First-principles data

crystal, space group, method, result, measured
orthorhombic PbDy2S4, #62, HSE06, electronic contribution to the dielectric constant 6.69; lowest optical phonon frequency at Γ 12 cm⁻¹; maximum phonon frequency ω_max at Γ (with NAC) 341 cm⁻¹, -
AgZn2BO4, I-42m, r2SCANh, electronic contribution to the dielectric constant 4.01; lowest optical phonon frequency at Γ 89 cm⁻¹; maximum phonon frequency ω_max at Γ (with NAC) 994 cm⁻¹, -
RbNb2PS10, Pc, HSEsol, electronic contribution to the dielectric constant 4.87; lowest optical phonon frequency at Γ 23 cm⁻¹; maximum phonon frequency ω_max at Γ (with NAC) 659 cm⁻¹, -
protoenstatite (MgSiO3), -, r2SCAN0, electronic contribution to the dielectric constant 2.56; lowest optical phonon frequency at Γ 78 cm⁻¹; maximum phonon frequency ω_max at Γ (with NAC) 1192 cm⁻¹, "MgSiO3 (Pbca): electronic permittivity 2.76 (along a, 60 K, polarised infrared reflectance)"
cubic Nd2Sn2O7, #227, r²SCAN, electronic contribution to the dielectric constant 4.16; lowest optical phonon frequency at Γ 64 cm⁻¹; maximum phonon frequency ω_max at Γ (with NAC) 708 cm⁻¹, -
Gd2Mo3O12, C2/c, "HSE06, on the structure from r2SCAN+U+rVV10", electronic contribution to the dielectric constant 3.95, -
monoclinic Rb2ThMo3O12, #15, r2SCANh, electronic contribution to the dielectric constant 3.21; lowest optical phonon frequency at Γ 43 cm⁻¹; maximum phonon frequency ω_max at Γ (with NAC) 997 cm⁻¹, -
KTbPdO3, C2/m, HSE06, electronic contribution to the dielectric constant 4.27; lowest optical phonon frequency at Γ 74 cm⁻¹; maximum phonon frequency ω_max at Γ (with NAC) 799 cm⁻¹, -
tetragonal ordered In0.75Al0.25P, #121, HSEsol, electronic contribution to the dielectric constant 8.62; lowest optical phonon frequency at Γ 79 cm⁻¹; maximum phonon frequency ω_max at Γ (with NAC) 447 cm⁻¹, -
cubic MgMo2O7, #205, r2SCAN+U, electronic contribution to the dielectric constant 2.74; lowest optical phonon frequency 48 cm⁻¹; maximum phonon frequency ω_max at Γ (with NAC) 1015 cm⁻¹; refractive index for light polarised along the slowest principal axis 1.66; maximum principal-axis Born charge Z* for Mo 4.23 e, -
monoclinic BiScO4, #13, r2SCANh, electronic contribution to the dielectric constant 4.90; lowest optical phonon frequency at Γ 120 cm⁻¹; maximum phonon frequency ω_max at Γ (with NAC) 718 cm⁻¹, -
trigonal Bi2NiO6, #149, r2SCAN+U, electronic contribution to the dielectric constant 9.93; lowest optical phonon frequency at Γ 87 cm⁻¹; maximum phonon frequency ω_max at Γ (with NAC) 600 cm⁻¹; mean infrared-active phonon frequency 110 cm⁻¹, -
tetragonal Sc2MoO6, #136, r²SCAN, "electronic contribution to the dielectric constant 5.66; lowest optical phonon frequency at Γ 42 cm⁻¹; maximum phonon frequency ω_max at Γ (with NAC) 831 cm⁻¹; mean infrared-active phonon frequency 87 cm⁻¹; minimum principal static dielectric constant εs,min 43.3", -
monoclinic Sr2Ti3O8, #12, r²SCAN, electronic contribution to the dielectric constant 4.35; lowest optical phonon frequency at Γ 48 cm⁻¹; maximum phonon frequency ω_max at Γ (with NAC) 744 cm⁻¹, -
monoclinic Ca2InRuO6, #12, "HSE06, on the structure from r2SCAN", electronic contribution to the dielectric constant 5.06, -
PtGeS, Pca21, r²SCAN, electronic contribution to the dielectric constant 15.80; lowest optical phonon frequency 110 cm⁻¹; maximum phonon frequency ω_max at Γ (with NAC) 364 cm⁻¹; refractive index for light polarised along the slowest principal axis 4.01; average Born effective charge of Pt -2.16 e, -
tetragonal Zn4O3S, #121, r²SCAN, electronic contribution to the dielectric constant 4.91; lowest optical phonon frequency at Γ 113 cm⁻¹; maximum phonon frequency ω_max at Γ (with NAC) 523 cm⁻¹; mean infrared-active phonon frequency 346 cm⁻¹, -
Na2HgSiO4, I-42m, r²SCAN, electronic contribution to the dielectric constant 3.38; lowest optical phonon frequency at Γ 49 cm⁻¹; maximum phonon frequency ω_max at Γ (with NAC) 935 cm⁻¹; mean infrared-active phonon frequency 86 cm⁻¹, -
orthorhombic LiGdO2, #62, "HSE06, on the structure from r2SCAN+U", electronic contribution to the dielectric constant 3.52, -
orthorhombic Ca3CdO4, #65, r2SCAN0, electronic contribution to the dielectric constant 3.50; lowest optical phonon frequency at Γ 114 cm⁻¹; maximum phonon frequency ω_max at Γ (with NAC) 576 cm⁻¹, -
Ca2ZrO4, P4122, r2SCANh, electronic contribution to the dielectric constant 3.37; lowest optical phonon frequency at Γ 95 cm⁻¹; maximum phonon frequency ω_max at Γ (with NAC) 675 cm⁻¹, -
rhombohedral BiSbTe3, #160, r²SCAN, electronic contribution to the dielectric constant 29.45, -
columbite MgNb2O6, -, r²SCAN, electronic contribution to the dielectric constant 4.56; lowest optical phonon frequency at Γ 75 cm⁻¹; maximum phonon frequency ω_max at Γ (with NAC) 907 cm⁻¹, -
wadsleyite (Mg2SiO4), Imma, r²SCAN, electronic contribution to the dielectric constant 2.87; lowest optical phonon frequency at Γ 191 cm⁻¹; maximum phonon frequency ω_max at Γ (with NAC) 1042 cm⁻¹, -
orthorhombic RaCaDy4O8, #26, PBE0, electronic contribution to the dielectric constant 3.79; lowest optical phonon frequency at Γ 39 cm⁻¹; maximum phonon frequency ω_max at Γ (with NAC) 652 cm⁻¹, -
monoclinic Cu2CdSiSeS3, #8, r2SCANh, electronic contribution to the dielectric constant 6.49; lowest optical phonon frequency at Γ 58 cm⁻¹; maximum phonon frequency ω_max at Γ (with NAC) 533 cm⁻¹, -
cubic perovskite BaZrO3, -, r²SCAN, electronic contribution to the dielectric constant 4.48; lowest optical phonon frequency 104 cm⁻¹; maximum phonon frequency ω_max at Γ (with NAC) 691 cm⁻¹, electronic permittivity 4
orthorhombic TlTiTaO5, #62, r2SCANh, electronic contribution to the dielectric constant 4.66; lowest optical phonon frequency at Γ -16 cm⁻¹; maximum phonon frequency ω_max at Γ (with NAC) 960 cm⁻¹, -
CdIn2Se4, I-42m, r²SCAN, electronic contribution to the dielectric constant 6.80, -
orthorhombic InAsS3, #36, HSEsol, electronic contribution to the dielectric constant 8.38; lowest optical phonon frequency at Γ 29 cm⁻¹; maximum phonon frequency ω_max at Γ (with NAC) 370 cm⁻¹, -
rhombohedral CdMn2SnO6, #146, "HSE06, on the structure from r2SCAN", electronic contribution to the dielectric constant 7.12, -
rhombohedral TlSmTe2, #166, r2SCANh, electronic contribution to the dielectric constant 8.35; lowest optical phonon frequency at Γ 41 cm⁻¹; maximum phonon frequency ω_max at Γ (with NAC) 160 cm⁻¹, -